Task: estimate the r²SCAN+rVV10 result for Mn<sub>2</sub>CrSbS<sub>6</sub> (Cm).
Answer: V/N 19.9 Å³ per atom

Q: What does DFT-r2SCAN give for ZnGa<sub>2</sub>SnO<sub>6</sub> (R3) (spin-unpolarized)?
A: The V/N is 10.4 Å³ per atom.

Q: What does r²SCAN+rVV10 give for Au<sub>2</sub>(O<sub>2</sub>)F<sub>6</sub> (P2<sub>1</sub>)?
A: The V/N is 15.1 Å³ per atom.

Task: estimate the r²SCAN+rVV10 result for AlSnAsO<sub>4</sub> (P1).
Answer: V/N 12.9 Å³ per atom

Task: estimate the DFT-r2SCAN result for Cu<sub>2</sub>Mg<sub>2</sub>O<sub>3</sub> (C2/m).
Answer: V/N 12.9 Å³ per atom

Q: What does DFT-r2SCAN give for Lu<sub>2</sub>ZrO<sub>5</sub> (P-1) (spin-unpolarized)?
A: The V/N is 13.0 Å³ per atom.

Q: What does r²SCAN+rVV10 give for GaNbMoO7 (P21) (no spin)?
A: The V/N is 11.1 Å³ per atom.

Q: What does DFT-r2SCAN give for Ba<sub>2</sub>FeCoZn<sub>2</sub>As<sub>4</sub> (P-4m2)?
A: The V/N is 22.0 Å³ per atom.

Q: What does DFT-r2SCAN give for CsMgMnBi<sub>2</sub> (P4<sub>2</sub>/mmc)?
A: The V/N is 35.0 Å³ per atom.

Task: estimate the DFT-r2SCAN result for Ca2Fe2TaN5 (R-3m).
Answer: V/N 11.1 Å³ per atom

Task: estimate the DFT-r2SCAN result for La<sub>5</sub>Ni<sub>2</sub>As (Cc).
Answer: V/N 27.6 Å³ per atom

Task: estimate the DFT-r2SCAN result for YCo<sub>4</sub>Cu (P-6m2).
Answer: V/N 13.8 Å³ per atom

Task: estimate the DFT-r2SCAN result for BeCO<sub>3</sub> (R-3c).
Answer: V/N 7.2 Å³ per atom

Q: What does DFT-r2SCAN give for Fe<sub>3</sub>Co<sub>3</sub>Zn<sub>2</sub> (Amm2)?
A: The V/N is 11.8 Å³ per atom.

Task: estimate the DFT-r2SCAN result for Mn<sub>4</sub>Rh<sub>5</sub>C (P4<sub>2</sub>/m).
Answer: V/N 13.3 Å³ per atom

Q: What does r²SCAN+rVV10 give for Fe<sub>2</sub>SiO<sub>3</sub>Se (I4/mmm)?
A: The V/N is 16.6 Å³ per atom.

Q: What does DFT-r2SCAN give for RaMn2N2 (P-3m1)?
A: The V/N is 15.6 Å³ per atom.

Q: What does r²SCAN+rVV10 give for BiSbF (C2/m)?
A: The V/N is 24.4 Å³ per atom.

Task: estimate the DFT-r2SCAN result for Ge2NbO6 (C2/m).
Answer: V/N 10.1 Å³ per atom

Task: estimate the DFT-r2SCAN result for VGaSi<sub>2</sub> (C2).
Answer: V/N 14.2 Å³ per atom

Q: What does DFT-r2SCAN give for Y2MgPdO5 (P21)?
A: The V/N is 13.4 Å³ per atom.

Q: What does DFT-r2SCAN give for SrRuO<sub>5</sub> (Cc)?
A: The V/N is 16.2 Å³ per atom.

Task: estimate the DFT-r2SCAN result for Hf<sub>3</sub>O<sub>5</sub> (I-4m2).
Answer: V/N 11.9 Å³ per atom

Task: estimate the DFT-r2SCAN result for BaAg<sub>2</sub>Ge<sub>2</sub> (I4/mmm).
Answer: V/N 23.0 Å³ per atom
Measurements on it find a volume of 22.42 Å³/atom (diffraction).

Q: What does DFT-r2SCAN give for Mn2GaC (P63/mmc)?
A: The V/N is 11.3 Å³ per atom.

Task: estimate the DFT-HSE06 result for LiNbO3-type ZnSnO3 (R3c).
Answer: V/N 11.2 Å³ per atom

Q: What does DFT-r2SCAN give for LaAgRuO<sub>4</sub> (Pmc2<sub>1</sub>)?
A: The V/N is 14.3 Å³ per atom.

Q: What does DFT-r2SCAN give for ZnAl<sub>3</sub>O<sub>5</sub> (C2/m)?
A: The V/N is 10.1 Å³ per atom.

Q: What does DFT-r2SCAN give for Y<sub>3</sub>B (P-31m)?
A: The V/N is 26.0 Å³ per atom.

Q: What does DFT-r2SCAN give for RuSi<sub>2</sub>O<sub>6</sub> (C2)?
A: The V/N is 14.2 Å³ per atom.

Q: What does r²SCAN+U+rVV10 give for NiW2O7 (C2/m)?
A: The V/N is 14.8 Å³ per atom.

Q: What does HSE06+D3 give for Cu<sub>5</sub>TeS<sub>4</sub> (P-3m1)?
A: The V/N is 17.4 Å³ per atom.